{"compound": "Ti2CN", "space_group": "R-3m", "system": "+1.2% uniaxial strain along [1-100]", "method": "GGA-PBE", "density of states within about 0.2 eV of the Fermi level [states/eV per atom]": 0.341, "mean Fermi velocity [10⁵ m/s]": 5.842, "energy relative to the unstrained cell [meV/atom]": 1.914, "uniaxial stress, positive in tension [GPa]": 5.372}
{"compound": "Ge2Si3C3Sn2", "space_group": "R3m, rhombohedral", "system": "+0.8% isotropic strain within the (0001) plane", "method": "GGA-PBE", "volume [Å³ per atom]": 17.4}
{"compound": "Al2Au", "space_group": "Fm-3m, cubic", "system": "in the Al2Cu lattice", "method": "GGA-PBEsol", "bulk modulus [GPa]": 210}
{"compound": "Al2CS", "space_group": "R3m, rhombohedral", "system": "-3.6% isotropic strain within the (0001) plane", "method": "GGA-PBE", "volume [Å³ per atom]": 14.8}
{"compound": "FePtAuNi", "space_group": "Pmmm, orthorhombic", "method": "GGA-PBE", "longest distance from Ni to its first shell of neighbours [Å]": 2.767}
{"compound": "MoSeTe", "space_group": "P6_3mc, hexagonal", "system": "+1% isotropic strain within the (0001) plane", "method": "PBE+D2", "volume [Å³ per atom]": 23.2}
{"compound": "SrCaTi2O6", "space_group": "I-42m, tetragonal", "system": "-1.2% isotropic strain within the (001) plane", "method": "r²SCAN", "lowest optical phonon at the zone centre (negative if imaginary) [cm⁻¹]": -51.45, "mean electronic relative permittivity": 5.643, "long-wavelength refractive index (mean over directions)": 2.376, "birefringence (extraordinary less ordinary index)": -0.007}
{"compound": "WSiC2", "space_group": "P-4m2, tetragonal", "method": "SCAN", "density of states within about 0.2 eV of the Fermi level [states/eV per atom]": 0.663, "mean Fermi velocity [10⁵ m/s]": 4.080}
{"compound": "Ni4AgCuSn2", "space_group": "R-3m", "method": "DFT-LDA", "remark": "doubtful: it includes the strain energy of another functional's geometry", "formation energy [eV per atom]": -0.08}
{"compound": "PdPb2", "space_group": "I4/mcm, tetragonal", "system": "P = 1.5 GPa", "method": "GGA-PBE", "volume [Å³ per atom]": 24.5, "expt.": "PdPb2 (I4/mcm) at ambient pressure: volume = 22.95 Å³/atom (diffraction)"}
{"compound": "Ti3SiO8", "space_group": "P2/m, monoclinic", "method": "GGA-PBE", "remark": "doubtful: it includes the strain energy of another functional's geometry", "formation energy [eV per atom]": -2.86}
{"compound": "WMo3SeTe7", "space_group": "Pm, monoclinic", "method": "PBE+D3(BJ)", "lattice constant a [Å]": 6.238, "lattice constant b [Å]": 3.447, "lattice constant c [Å]": 13.31, "density [g/cm³]": 8.387, "mean distance to the nearest neighbour [Å]": 2.708, "β of the conventional cell [°]": 92.54}
{"compound": "TiZrC2", "space_group": "P6_3mc, hexagonal", "method": "PET-MAD-S 1.6 (machine-learned potential)", "lowest optical phonon at the zone centre (negative if imaginary) [cm⁻¹]": 115.8}
{"compound": "Cr4Hf2Si5", "space_group": "Ibam, orthorhombic", "method": "GGA-PBE", "lattice constant a [Å]": 7.559, "lattice constant b [Å]": 16.04, "lattice constant c [Å]": 4.927}
{"compound": "Se", "space_group": "P3_121, trigonal", "method": "DFT-LDA", "bulk modulus [GPa]": 39, "expt.": "bulk modulus = 9.1 GPa (hexagonal, 298 K)"}
{"compound": "Nb2MnCo3", "space_group": "P6_3/mmc, hexagonal", "method": "PET-OMat-S (machine-learned potential)", "elastic constant C44 [GPa]": 85.20, "Poisson's ratio (Hill average)": 0.282, "longitudinal speed of sound in a polycrystal [km/s]": 6.048, "transverse speed of sound in a polycrystal [km/s]": 3.331, "elastic Debye temperature [K]": 471.7}
{"compound": "Cr3CuZn4", "space_group": "Im-3m, cubic", "method": "PET-OMat-S (machine-learned potential)", "formation energy [eV per atom]": 0.22}
{"compound": "WMo3S4Te4", "space_group": "P3m1, trigonal", "system": "-2.25% uniaxial deformation along [11-20]", "method": "rev-vdW-DF2", "volume [Å³ per atom]": 21.2}
{"compound": "WSSe", "space_group": "P-3m1, trigonal", "method": "PBE+D3(BJ)", "lattice constant a [Å]": 3.214, "lattice constant c [Å]": 24.90, "density [g/cm³]": 8.792, "mean distance to the nearest neighbour [Å]": 2.452, "shortest distance from Se to its first shell of neighbours [Å]": 2.529, "longest distance from Se to its first shell of neighbours [Å]": 2.529}
{"compound": "NbFeZn2", "space_group": "P4/mmm, tetragonal", "method": "PET-OMat-S (machine-learned potential)", "bulk modulus [GPa]": 126}
{"compound": "W2MoO9", "space_group": "Cmmm, orthorhombic", "system": "+2% uniaxial deformation along [010]", "method": "HSE06@PBE", "calculated band gap [eV]": 1.83}
{"compound": "BaAlSn", "space_group": "P-6m2, hexagonal", "system": "in the BaAlGe lattice", "method": "r²SCAN", "bulk modulus [GPa]": 73}
{"compound": "Sr2MgPb2O7", "space_group": "P-42_1m, tetragonal", "method": "r²SCAN", "formation energy [eV per atom]": -1.97}
{"compound": "Hf2NbSiO8", "space_group": "P-4m2", "system": "at 1.5 GPa", "method": "GGA-PBEsol", "remark": "doubtful", "density of states within about 0.4 eV of the Fermi level [states/eV per atom]": 0.221}
{"compound": "CaTiO3", "space_group": "P4mm, tetragonal", "method": "GGA-PBEsol", "lowest optical phonon at the zone centre (negative if imaginary) [cm⁻¹]": 134.4, "mean electronic relative permittivity": 5.551, "long-wavelength refractive index (mean over directions)": 2.356, "birefringence (extraordinary less ordinary index)": -0.131, "expt.": "CaTiO3 (Pnma): electronic permittivity = 6 (300 K); CaTiO3 (perovskite, Pnma): refractive index = 2.34 (mean index), size of the birefringence = 0.017 (at 589 nm)"}
{"compound": "BiTeCl", "space_group": "P6_3mc, hexagonal", "method": "PBE+D3(BJ)", "remark": "without LO-TO splitting", "highest zone-center phonon [cm⁻¹]": 194}
{"compound": "MnWO4", "space_group": "P2/c", "system": "spins ferromagnetic", "method": "GGA-PBEsol", "lattice constant a [Å]": 4.733, "lattice constant b [Å]": 5.712, "lattice constant c [Å]": 4.983, "density [g/cm³]": 7.465, "mean distance to the nearest neighbour [Å]": 1.897, "β of the conventional cell [°]": 91.16, "expt.": "MnWO4 (P2/c): a = 4.83, b = 5.76, c = 4.994 Å (X-ray diffraction, on the paper's own axes); MnWO4 (huebnerite, P2/c): density = 7.15 g/cm³"}
{"compound": "AgEuHfWO6", "space_group": "F-43m", "system": "on the lattice of NaEuHfWO6", "method": "GGA-PBEsol", "mean distance to the nearest neighbour [Å]": 2.126, "mean distance from the Ag site to its 12 nearest neighbours [Å]": 2.824}
{"compound": "Ga2Al3P3As2", "space_group": "Cm", "system": "-3% biaxial strain in the (100) plane", "method": "GFN1-xTB (tight binding)", "volume [Å³ per atom]": 21.2}
{"compound": "Y2LuScO6", "space_group": "R3, rhombohedral", "system": "ordered, space group R3, 54% unlike pairs", "method": "SevenNet-l3i5 (machine-learned potential)", "formation energy [eV per atom]": -3.55}
{"compound": "Cs2Pb2ClBr5", "space_group": "Fmm2, orthorhombic", "method": "GGA-PBEsol", "electron effective mass [electron masses]": 0.22}
{"compound": "bayerite H3AlO3", "space_group": "P21/c", "system": "-3% biaxial strain in the (100) plane, other dimensions held", "method": "GLLB-SC", "calculated band gap [eV]": 9.66}